Computed values

The (11-20) surface plane of CuPt-ordered GaP<sub>0.5</sub>As<sub>0.5</sub> (space group R3m) (8.0 Å film) was studied in HSE06@PBE, where its calculated band gap equals 1.81 eV. When bulk GaP0.5As0.5 (alloy, F-43m) is measured, the band gap is 2.0 eV (300 K).